DFT results

Q: What does r2SCAN-L give for O3S in P2_1/c?
A: The computed largest gap near EF is 5.564 eV and the computed energy of the lowest unoccupied state relative to the highest occupied state is 5.564 eV.

Q: What does HSE06 hybrid DFT give for Ag5Cl5Hg4P8 in C2/m?
A: The computed largest gap near EF is 1.957 eV and the computed energy of the lowest unoccupied state relative to the highest occupied state is 1.957 eV.

Q: What does HSE06 hybrid DFT give for Br6Ge2Pb in R-3m?
A: The computed largest gap near EF is 2.862 eV and the computed energy of the lowest unoccupied state relative to the highest occupied state is 2.862 eV.

Q: What does r2SCAN+rVV10 give for W substituting for V (4-fold site) in MgV4O10 in P-1 (1 in 8)?
A: The computed largest gap near EF is 1.551 eV and the computed energy of the lowest unoccupied state relative to the highest occupied state is 0.039 eV.

Q: What does DD-r2SCANH give for Mn_Zn in Ba2O3Zn in C2/c (1 in 4)?
A: The computed largest gap near EF is 4.379 eV, the computed energy of the lowest unoccupied state relative to the highest occupied state is 4.379 eV and the net magnetic moment of the simulation cell (spin only) is 5 μB.

Q: What does HSE06 hybrid DFT give for FeGa3 in P4_2/mnm?
A: The computed largest gap near EF is 0.945 eV and the computed energy of the lowest unoccupied state relative to the highest occupied state is 0.945 eV.

Q: What does r2SCANh give for Ba_Rb in BRbS3 in P2_1/c (1 in 8)?
A: The computed largest gap near EF is 1.798 eV, the computed energy of the lowest unoccupied state relative to the highest occupied state is 1.798 eV, the net magnetic moment of the simulation cell (spin only) is 1 μB and the maximum local spin moment is 0.335 μB.

Q: What does HSE06 hybrid DFT give for Ce_Ti in macedonite (O3PbTi) (25% Ce)?
A: The computed largest gap near EF is 2.778 eV and the computed energy of the lowest unoccupied state relative to the highest occupied state is 2.778 eV.

Q: What does DFT-LDA give for a neutral Cu interstitial in Hf2ZrS3Se3 in P31m (27-atom cell)?
A: The computed largest gap near EF is 0.514 eV and the computed energy of the lowest unoccupied state relative to the highest occupied state is 0.000 eV.

In the lab, Ga2Te5 (I4/m) shows a smallest direct gap of 1.36 eV (film, optical absorption corrected for scattering).
Task: estimate the N12 result for Si substituting for Te (4-fold site) in Ga2Te5 in I4/m (1 in 20).
Answer: computed largest gap near EF 0.858 eV and computed energy of the lowest unoccupied state relative to the highest occupied state 0.858 eV

Q: What does HSE06 hybrid DFT give for Y_Sc^× (site 1 of 2) in N8Sc7Y in Fm-3m (32-atom cell)?
A: The computed largest gap near EF is 0.871 eV and the computed energy of the lowest unoccupied state relative to the highest occupied state is 0.871 eV.

Task: estimate the DFT (PBEsol) result for Bi substituting for Sn in BaAu2SnS4 in C2221 (1 in 4).
Answer: computed largest gap near EF 0.710 eV and computed energy of the lowest unoccupied state relative to the highest occupied state 0.000 eV

Q: What does HISS give for N_P (site 3 of 3) in As5Ga8P3 in Cm (1 in 6)?
A: The computed largest gap near EF is 0.992 eV and the computed energy of the lowest unoccupied state relative to the highest occupied state is 0.992 eV.

Task: estimate the r2SCAN meta-GGA result for Hf_Sn^× in a sheet of HfPtSe6Sn (36-atom cell).
Answer: computed largest gap near EF 1.195 eV and computed energy of the lowest unoccupied state relative to the highest occupied state 1.195 eV

Task: estimate the r2SCANh result for S_i^× in Cd5S2Se4Zn in Cm (36-atom cell).
Answer: computed largest gap near EF 1.676 eV and computed energy of the lowest unoccupied state relative to the highest occupied state 1.676 eV

Q: What does HSE03+SOC give for v_O^× (site 2 of 3) in BaO4SiSr in P2_1/m (56-atom cell)?
A: The computed largest gap near EF is 3.742 eV and the computed energy of the lowest unoccupied state relative to the highest occupied state is 3.742 eV.

Q: What does DD-PBE0 give for S_Se in GaKSe2 in C2/c (1 in 16)?
A: The computed largest gap near EF is 4.072 eV and the computed energy of the lowest unoccupied state relative to the highest occupied state is 4.072 eV.

As measured, undoped BaBiSe3 (orthorhombic BaBiSe3 type, P212121) has a band gap of 0.9 eV (powder, 300 K, diffuse reflectance).
Task: estimate the DFT-LDA result for a neutral Se-on-Bi antisite in BaBiSe3 in P-1 (30-atom cell).
Answer: computed largest gap near EF 0.701 eV and computed energy of the lowest unoccupied state relative to the highest occupied state 0.000 eV

Q: What does HSE06 hybrid DFT give for As substituting for N (next to 1 Ge and 3 Sc) in Sc6ZnGeN8 in P-42m (1 in 16)?
A: The computed largest gap near EF is 2.470 eV and the computed energy of the lowest unoccupied state relative to the highest occupied state is 2.470 eV.

Task: estimate the HSE06 hybrid DFT result for Mo_La in orthorhombic LaO4Ta (1 in 4) (remark: doubtful).
Answer: computed largest gap near EF 2.438 eV

Task: estimate the DFT (PBEsol) result for v_Hf^× in FHfS2Tl in P2_1/m (30-atom cell).
Answer: computed largest gap near EF 0.826 eV and computed energy of the lowest unoccupied state relative to the highest occupied state 0.826 eV

Task: estimate the LAK result for AgAs5Ba8 in I-4.
Answer: computed largest gap near EF 1.364 eV and computed energy of the lowest unoccupied state relative to the highest occupied state 1.364 eV

Task: estimate the DD-RSH-CAM result for N substituting for O (next to 1 Mn and 2 Ti) in TiMnO4 in P21/c (1 in 24).
Answer: computed largest gap near EF 2.464 eV, computed energy of the lowest unoccupied state relative to the highest occupied state 2.464 eV, net magnetic moment of the simulation cell (spin only) 1 μB and maximum local spin moment 2.914 μB

Task: estimate the DD-r2SCANH result for Ba_La in C2LaNaO6 in Pmc2_1 (1 in 4).
Answer: computed largest gap near EF 6.346 eV, computed energy of the lowest unoccupied state relative to the highest occupied state 1.546 eV, net magnetic moment of the simulation cell (spin only) 1 μB and maximum local spin moment 0.277 μB